Calculated properties

PET-OMat-S+D3(BJ) (machine-learned potential) predicts that Mg at the Au position (Mg_Au) in Zn2Au2Ba3As4 (P-3m1, no. 164) (on 1 of 6 sublattice sites) has a substitution energy of 0.36 eV.

r²SCAN+D3(BJ) gives C at the Ge position (C_Ge) in thortveitite-type Sc2Ge2O7 (on 1 of 6 sublattice sites) (remark: doubtful: it includes the strain energy of another functional's geometry) a substitution energy of 3.26 eV.

GGA-PBEsol predicts that the (110) surface of ZnAgYLa (P4mm, no. 99) (film thickness 10.2 Å) has a calculated band gap of 0.00 eV.

DFT-LDA predicts that neutral interstitial Au (Au_i) in Ga2Au2Y (I4/mmm, no. 139) (supercell size: 25 atoms, reference: pure elements) (remark: doubtful: it includes the strain energy of another functional's geometry) has a formation energy of 0.50 eV.

r2SCAN meta-GGA gives a neutral vacant Yb site (Va_Yb) in CuYbSb (P6_3/mmc, no. 194) (supercell size: 24 atoms, reference: pure elements) (remark: doubtful) a formation energy of 2.50 eV.

PET-MAD-S 1.6+D3(BJ) (machine-learned potential) predicts that a nanosheet of LaFAt2 (R3m, no. 160) (2-layer stack) has a cleavage energy of 0.29 J/m².

SevenNet-0 (machine-learned potential) gives Al2Ti6PN (C2/m, no. 12) an elastic Debye temperature of 414.9 K.

r2SCAN meta-GGA predicts that a film with its surfaces parallel to the (11-20) planes of Al2PtCa (thickness ≈ 9 Å, indices referred to the ordered cell, In substituted for the outermost Al) has a density of states within about 0.2 eV of the Fermi level of 0.486 states/eV per atom.

HSE06 hybrid DFT gives the (10-11) surface of ilmenite-type MnNaCl3 (film thickness 10.8 Å) a mean distance to the nearest neighbour of 2.513 Å, a distance between the film's outermost nuclei of 10.52 Å and a shortest distance between two atoms of 2.352 Å.

r2SCAN meta-GGA predicts that the (0001) surface of D019 SnTi3 (film thickness 4.7 Å) has a density of states within about 0.2 eV of the Fermi level of 1.855 states/eV per atom.

r2SCAN meta-GGA predicts that the (10-10) surface of Ag3Rh2Mg4 (P-3m1, no. 164) (film thickness 15.4 Å) has a mean distance to the nearest neighbour of 2.670 Å, a distance between the film's outermost nuclei of 14.26 Å and a shortest distance between two atoms of 2.515 Å.

HSE06 hybrid DFT predicts that Tl substituting for Pb in CsPbCl2Br (Cmmm) (1 in 6) has a calculated widest gap near the Fermi level of 2.208 eV and a calculated gap between filled and empty levels of 0.000 eV. Experiment gives undoped CsPbCl2Br (alloy, Pnma) a band gap of 2.88 eV.

r²SCAN+D3(BJ) gives Cu6BiO8 (Fm-3m) a density of states within about 0.4 eV of the Fermi level of 0.555 states/eV per atom.

HSE06 hybrid DFT gives TaSi2C3 (Cmc2_1, no. 36) a density of states within about 0.4 eV of the Fermi level of 0.193 states/eV per atom.

HSE06 hybrid DFT gives a neutral vacant Ca site (Va_Ca) (site 2 of 3) in YCa3 (P4/nmm, no. 129) (32-atom supercell) a density of states within about 0.4 eV of the Fermi level of 0.998 states/eV per atom.

r²SCAN+SOC gives a neutral Sn-on-Ge antisite defect (Sn_Ge) (site 3 of 4) in SnGeTe2 (Cm, no. 8) (supercell size: 48 atoms, reference: pure elements) (remark: doubtful: it includes the strain energy of another functional's geometry) a formation energy of -0.42 eV.

r²SCAN+rVV10 predicts that K at the Ca position (K_Ca) (11-fold site) in Ca3SiO (Imma, no. 74) (on 1 of 18 sublattice sites) has a substitution energy of 2.06 eV.

PET-OMat-S (machine-learned potential) gives P substituting for As in Rb2KAs (P63/mmc) (1 in 8) a substitution energy of 0.44 eV.

GGA-PBEsol gives the (010) surface of HgCd5O6 (C2/m, no. 12) (film thickness 15.0 Å) a density of states within about 0.2 eV of the Fermi level of 0.165 states/eV per atom.

N12 predicts that Au at the Ir position (Au_Ir) in A15 IrTi3 (on 1 of 8 sublattice sites) has a substitution energy of 0.97 eV.

rVV10 gives Gd at the Hf position (Gd_Hf) in 1T-HfS2 (P-3m1, no. 164) (on 1 of 9 sublattice sites) a lattice constant a of 3.717 Å, a lattice constant c of 5.760 Å, a mean distance from the doped site to its 6 nearest neighbours of 2.726 Å and a change in volume per atom of 1.085 %.

GW (G0W0@PBEsol) gives CoCs2Se2F (P-3m1, no. 164) a calculated band gap of 1.16 eV.

DFT-LDA predicts that In substituting for Ag in UAgCu4 (F-43m) (12.5% In) (remark: not the ground state) has a density of states within about 0.4 eV of the Fermi level of 1.521 states/eV per atom, a spin polarisation near the Fermi level of 71.94 %, a net spin moment of the cell of 10.8 μB and a largest spin moment on one atom of 1.502 μB.

HSEsol predicts that Ga2Ni8Sb (C2/m, no. 12) has a calculated band gap of 0.00 eV.

mBEEF gives Cl at the Mg position (Cl_Mg) in MgC2 (P4_2/mnm, no. 136) (on 1 of 16 sublattice sites) a net spin moment of the cell of 1 μB and a largest spin moment on one atom of 0.310 μB.

DD-RSH-CAM gives Cr at the Mn position (Cr_Mn) in SnMnNa2Se4 (I-4, no. 82) (on 1 of 4 sublattice sites) a calculated widest gap near the Fermi level of 2.699 eV, a calculated gap between filled and empty levels of 2.699 eV, a net spin moment of the cell of 1 μB and a largest spin moment on one atom of 4.630 μB.

r2SCAN meta-GGA predicts that a neutral Cu-on-Zr antisite in Cu2MnZrS4 (Fmm2) (32-atom cell, from the pure elements) has a formation energy of 4.61 eV.

HSE06 hybrid DFT predicts that Au substituting for Pt (site 1 of 4) in Pt7In3 (P-1) (1 in 21) (remark: doubtful: it includes the strain energy of another functional's geometry) has a substitution energy of 0.47 eV.

r²SCAN+rVV10 predicts that the (100) surface of CoI2O6 (P2_1, no. 4) (film thickness 10.8 Å) has an electron affinity of 3.90 eV.

GGA-PBEsol predicts that a neutral vacant Ni site (Va_Ni) (next to 4 Co, 2 Cu and 6 Ni) in Cu2Ni3Co5 (Pm, no. 6) (40-atom supercell) (remark: doubtful: it relaxed to a cell whose proportions differ from the given one's by over 8%) has a density of states within about 0.4 eV of the Fermi level of 1.100 states/eV per atom, a spin polarisation near the Fermi level of -66.16 %, a net spin moment of the cell of 39.66 μB and a largest spin moment on one atom of 1.751 μB.

optB86b-vdW gives Au2Zr (I4/mmm, no. 139) a density of states within about 0.2 eV of the Fermi level of 0.580 states/eV per atom and a mean Fermi velocity of 2.442 10⁵ m/s.

r2SCAN meta-GGA gives Ge at the Al position (Ge_Al) (7-fold site) in Al7Ag2Mg3 (R-3m, no. 166) (on 1 of 28 sublattice sites) (remark: doubtful) a density of states within about 0.4 eV of the Fermi level of 0.313 states/eV per atom.